We ran r2SCAN on anatase TiO₂ [I4₁/amd, tetragonal] (+0.75% uniaxial strain along [100]) and found that its volume is 11.4 Å³/atom. In the lab, unstrained TiO2 (I41/amd) shows a volume of 11.17 Å³/atom (diffraction).

When InGa₄P₂As₃ [R3m, rhombohedral] (+2.4% biaxial strain in the (0001) plane) is calculated with GFN1-xTB (tight binding), the volume is 24.4 Å³/atom.